Computed values

orthorhombic AlB<sub>7</sub>As<sub>8</sub> (Imm2) | PBEsol | calculated VBM–CBM gap: 0.44 eV
rhombohedral BiNbLi<sub>2</sub>O<sub>6</sub> (R3), (0001) in-plane biaxial strain of -3% | PBE0@PBE | calculated VBM–CBM gap: 3.69 eV
tetragonal ZnSn<sub>4</sub>S<sub>5</sub> (I4/mmm) | HSE06 | calculated VBM–CBM gap: 0.62 eV
AlInO3 (R-3c), -1% biaxial strain in the (0001) plane | PBE | calculated VBM–CBM gap: 2.06 eV
tetragonal ZrHf<sub>3</sub>O<sub>8</sub> (P-4m2), constrained to the Hf<sub>3</sub>TiO<sub>8</sub> lattice | SCAN | calculated VBM–CBM gap: 5.00 eV
monoclinic zirconium silicate (Cm) | B3LYP | calculated VBM–CBM gap: 6.64 eV; vs experimental value: ZrSiO4 (I41/amd): band gap = 7.1 eV (estimate from synchrotron-excited luminescence spectra)
CdCl2-type CoCl2 (R-3m) | PBE+rVV10L | calculated VBM–CBM gap: 0.37 eV; vs experimental value: optical gap = 3.35 eV (single crystal, charge-transfer absorption edge)
gallium nitride, (0001) in-plane biaxial strain of +3% | HSE06@PBE | calculated VBM–CBM gap: 2.48 eV; vs experimental value: unstrained GaN (wurtzite, P63mc): band gap = 3.5 eV (300 K)
rhombohedral B<sub>2</sub>NP (R3m) | B3LYP | calculated VBM–CBM gap: 1.92 eV
hexagonal AlB<sub>3</sub>As<sub>4</sub> (P-6m2) | GFN1-xTB (tight binding) (remark: doubtful: it relaxed to a cell whose proportions differ from the given one's by over 8%) | calculated VBM–CBM gap: 0.00 eV
tetragonal NbNa<sub>3</sub>O<sub>8</sub> (I-42m) | PBE0@PBE | calculated VBM–CBM gap: 5.84 eV
Ga2AlN3 (P3m1) | GW (G0W0 from PBE) | calculated VBM–CBM gap: 3.38 eV; vs experimental value: Ga2AlN3 (alloy, P63mc): band gap = 4.09 eV (film, photoluminescence peak)
CuPt-ordered Ga<sub>2</sub>PAs (R3m), uniaxial strain ε = -1% along [11-20] | PBE0@PBE | calculated VBM–CBM gap: 2.12 eV; vs experimental value: unstrained GaP0.5As0.5 (alloy, F-43m): band gap = 2.05 eV
monoclinic IrTa<sub>2</sub>ZrSi<sub>4</sub> (Pm) | PBEsol | calculated VBM–CBM gap: 0.00 eV
B2 PdAl (Pm-3m), at 5 GPa | rSCAN | calculated VBM–CBM gap: 0.00 eV
monoclinic Ti<sub>2</sub>ZrNbSi<sub>4</sub> (Pm) | PBEsol | calculated VBM–CBM gap: 0.00 eV
rhombohedral AlInMgO<sub>4</sub> (R3m), P = 2 GPa | PBE | calculated VBM–CBM gap: 2.79 eV
monoclinic Sn<sub>4</sub>Ni<sub>4</sub>CuAg<sub>7</sub> (Pm), (010) in-plane biaxial strain of -1% | PBE | calculated VBM–CBM gap: 0.00 eV
cubic magnesium oxide (F-43m) | GW (G0W0 from PBE) | calculated VBM–CBM gap: 5.99 eV; vs experimental value: MgO (Fm-3m): band gap = 7.6 eV
W2MoO9 (P-3m1), +1.5% biaxial strain in the (0001) plane | revPBE | calculated VBM–CBM gap: 0.40 eV
rhombohedral HfSi<sub>3</sub>O<sub>8</sub> (R3m) | HSE06@PBE | calculated VBM–CBM gap: 6.16 eV
tetragonal ZrHfSe<sub>4</sub> (P-4m2), P = 1 GPa | HSE06@PBE | calculated VBM–CBM gap: 0.87 eV
orthorhombic Zn<sub>3</sub>MgO<sub>4</sub> (Amm2) | HSE06@PBE | calculated VBM–CBM gap: 2.99 eV; vs experimental value: Zn3MgO4 (alloy, P63mc): band gap = 3.83 eV (film, optical absorption)
rhombohedral ZnCdPBr (R3m), constrained to the MnZnPBr lattice | rev-vdW-DF2 | calculated VBM–CBM gap: 0.00 eV